Computed values

| formula | space group | system | experiment | theory | remark | result |
|---|---|---|---|---|---|---|
| Li2SnPbSe3 | Cm | - | - | HSE06 hybrid DFT | - | mean distance from Sn to its 5 nearest neighbours 2.970 Å; mean distance from Pb to its 5 nearest neighbours 3.041 Å |
| IrSi2 | Fm-3m | - | - | DFT (PBEsol) | - | phonon-limited resistivity at 300 K 19 μΩ cm |
| MnCo | Pm-3m | +2.4% biaxial strain in the (110) plane | - | DFT (PBEsol) | - | volume 11 Å³/atom |
| tetragonal AgTmTe2 | - | - | - | HISS | - | net magnetic moment 0.5 μB/atom |
| InAgSeS | I212121 | - | - | r2SCAN+D4 | doubtful: it includes the strain energy of another functional's geometry | formation energy -0.6 eV/atom |
| RhAgRb2H6 | P-3m1 | biaxially strained by -1.5% in the (0001) plane | - | r2SCAN+D3(BJ)-ATM | without LO-TO splitting | highest zone-center phonon frequency 1840 cm-1 |
| NiFeHf4 | P4/mmm | - | - | HSE12 | - | bulk modulus 140 GPa |
| VSn2Se4Te2 | C2/m | - | - | TPSS | not the ground state | net magnetic moment 0.2 μB/atom |
| PtRhGe | F-43m | - | - | HSE06 hybrid DFT | - | lowest optical phonon at the zone centre (negative if imaginary) 194.5 cm⁻¹ |
| AgSrO2 | C2/m | uniaxial [001] strain of +2.4% | - | DFT (PBEsol) | - | energy relative to the unstrained cell 2.342 meV/atom; uniaxial stress, positive in tension 2.071 GPa |
| Ba4Ge3O10 | I4/mmm | uniaxial [110] strain of -1.5% | - | DFT (PBEsol) | - | volume 13 Å³/atom |
| AlBNP | P3m1 | - | - | r2SCAN meta-GGA | - | volume 11 Å³/atom |
| PbMoF6 | R-3 | - | - | r2SCAN meta-GGA | doubtful: it relaxed to a cell whose proportions differ from the given one's by over 8%; without LO-TO splitting | highest zone-center phonon frequency 601 cm-1 |
| BeAg2TiSe4 | I-4 | at 1 GPa | - | r2SCAN meta-GGA | without LO-TO splitting | highest zone-center phonon frequency 450 cm-1 |
| PdPtTi4 | P4/mmm | - | - | PET-OMat-S (machine-learned potential) | - | lowest optical phonon at the zone centre (negative if imaginary) 84.15 cm⁻¹ |
| MoSn2S3Te3 | P3m1 | - | - | HSE12s | - | computed band gap 0.0 eV |
| BaAl2O4 | P6322 | +1.5% uniaxial strain along [1-100] | unstrained BaAl2O4 (P6322): volume = 14.82 Å³/atom (diffraction) | B3LYP+SOC | - | volume 15 Å³/atom |
| Mg3SnSe4 | I-42m | - | - | DFT (PBEsol) | - | static dielectric constant 11 |
| KRbO | P42/mmc | - | - | HSE06 hybrid DFT | - | computed band gap 2.7 eV |
| Au2MgS4 | I41/a | - | - | r2SCAN meta-GGA | - | highest zone-centre vibration of the computed cell 377.0 cm⁻¹ |
| CaNi2Ge2 | I4/mmm | - | - | HSE06 hybrid DFT | doubtful: it includes the strain energy of another functional's geometry | formation energy -0.5 eV/atom |
| Cd4ZnS2Te3 | R3m | - | - | DFT (PBEsol) | - | volume 29 Å³/atom |
| Zr2TiSe4Te2 | C2/m | - | - | r2SCAN+D3(BJ) | - | density 5.606 g/cm³; mean distance to the nearest neighbour 2.667 Å; lattice constant a 14.65 Å; lattice constant b 3.762 Å; lattice constant c 9.010 Å; β of the conventional cell 107.1 ° |
| Sn3Ge4C | P3m1 | under 3 GPa pressure | - | rev-vdW-DF2 | - | volume 24 Å³/atom |
| LaOsSi3 | I4mm | -1% biaxial strain in the (001) plane | - | PET-OMat-S (machine-learned potential) | without LO-TO splitting | highest zone-center phonon frequency 393 cm-1 |
| SnSi3O8 | Cmmm | - | - | PET-OMAD-S (machine-learned potential) | - | bulk modulus 257 GPa |
| Hf2ZrGa3Al6 | Fmmm | - | - | r2SCAN meta-GGA | - | longest distance from Al to its first shell of neighbours 2.988 Å |
| InYNa2O4 | P2/m | lattice parameters set to Na2YBiO4 values | - | DFT (PBEsol) | - | static dielectric constant 19 |
| Cu3TiS4 | I-42m | - | - | DFT (PBEsol) | - | lowest optical phonon at the zone centre (negative if imaginary) 65.27 cm⁻¹ |
| HfScO2 | P63/mmc | - | - | r2SCAN meta-GGA | - | volume 11 Å³/atom |
| CdCu2SiSTe3 | Cm | - | - | r2SCAN meta-GGA | - | lowest optical phonon at the zone centre (negative if imaginary) 47.88 cm⁻¹ |
| HgK2SiSe4 | I-42m | uniaxial [001] strain of +1.2% | - | DFT (PBEsol) | - | static dielectric constant 11 |